First-principles data

Cu$_2$AsCl (P$\bar{6}$m2) by PBE+D3(BJ) => volume 20 Å³/atom
NaMnVF6 (P42nm) by PBE+U => lattice constant a 4.964 Å, lattice constant c 9.884 Å
NiAg (P4/mmm) by PBEsol => computed band gap 0.0 eV
MgMnSe$_2$ (magnesium manganese selenide) (P$\bar{4}$m2) by PBE0 => largest spin moment on one atom 4.451 μB
β-trisilicon tetranitride (P6$_3$/m) by SCAN => computed smallest direct gap 5.220 eV; vs experimental value: Si3N4 (cubic spinel, Fd-3m): band gap 4.8 eV (powder, soft X-ray absorption and emission spectroscopy)
zirconium dialuminide (ZrAl$_2$) (Fd$\bar{3}$m) by HSEsol => computed band gap 0.0 eV; vs experimental value: ZrAl2 (P63/mmc): band gap 0 eV (a metal, no gap)
MgTaNbO$_6$ (magnesium tantalum niobium oxide) (P$\bar{4}$2$_1$m), biaxial ε$_∥$ = -2.4%, (001) plane by PET-OMat-S (machine-learned potential) => energy relative to the unstrained cell 13.23 meV/atom, mean in-plane stress, positive in tension -7.646 GPa
MgSnO2 (P4mm) by PBE0@PBE => computed smallest direct gap 3.445 eV
SbOF (P21/c) by PBE+D3(BJ) => static permittivity 34
Al$_4$PN$_3$ (Cm) by r²SCAN+D4 => computed band gap 0.8 eV
SiO2 (P6422), -3.6% biaxial strain in the (11-20) plane by PBEsol => energy relative to the unstrained cell 22.62 meV/atom, mean in-plane stress, positive in tension -7.200 GPa
InGaN$_2$ (indium gallium nitride) (Cm), uniaxial [010] strain of +0.5% by PBE => volume 14 Å³/atom
Cd$_2$SeTe (P$\bar{4}$m2), +3% biaxial strain in (001), no Poisson relaxation by PBEsol => mean distance to the nearest neighbour 2.751 Å, shortest distance from Cd to its first shell of neighbours 2.721 Å, longest distance from Cd to its first shell of neighbours 2.841 Å
CdCl2-type cadmium dibromide by PBE+D3(BJ) => lattice constant a 3.994 Å, lattice constant c 18.89 Å, density 5.197 g/cm³, mean distance to the nearest neighbour 2.793 Å; vs experimental value: a = 3.95 Å, density 5192 kg/m³, or 5.192 g/cm³ (298 K)
NaAlTe$_2$ (sodium aluminum telluride) (I4/mcm) by PBEsol => volume 28 Å³/atom
laffittite (AgHgAsS$_3$), biaxial ε$_∥$ = -1.5%, (001) plane by PBEsol => computed smallest direct gap 1.185 eV; vs experimental value: unstrained AgHgAsS3 (Cc): optical gap 1.9 eV (at an unstated temperature)
Hf$_3$ZrO$_8$ (hafnium zirconium oxide) (P$\bar{4}$m2), biaxial ε$_∥$ = -0.8%, (100) plane by BLYP (remark: doubtful) => hole mass (harmonic mean over directions) 1.191 m_e
TiRuNiAl intermetallic (P4mm) by PET-OMat-S (machine-learned potential) (remark: without LO-TO splitting) => top optical phonon 390 cm-1
LiSbHf$_2$O$_6$ (I$\bar{4}$2m) by PBEsol => volume 13 Å³/atom
Sb3Ga3N4As2 (P3m1) by LDA => density of states within about 0.4 eV of the Fermi level 0.287 states/eV per atom
Na4Tl2CSe (R-3m) by MACE-MPA-0 (machine-learned potential) (remark: without LO-TO splitting) => top optical phonon 193 cm-1
Ba$_3$SnO$_4$ (barium tin oxide), two-dimensional crystal, +2% uniaxial strain along the shortest lattice vector by PW91 (remark: doubtful) => ionization energy 3.4 eV
elemental ruthenium (Ru), external pressure of 2 GPa by WC (remark: without LO-TO splitting) => top optical phonon 275 cm-1
marcasite ruthenium diphosphide by PBE (remark: without LO-TO splitting) => top optical phonon 493 cm-1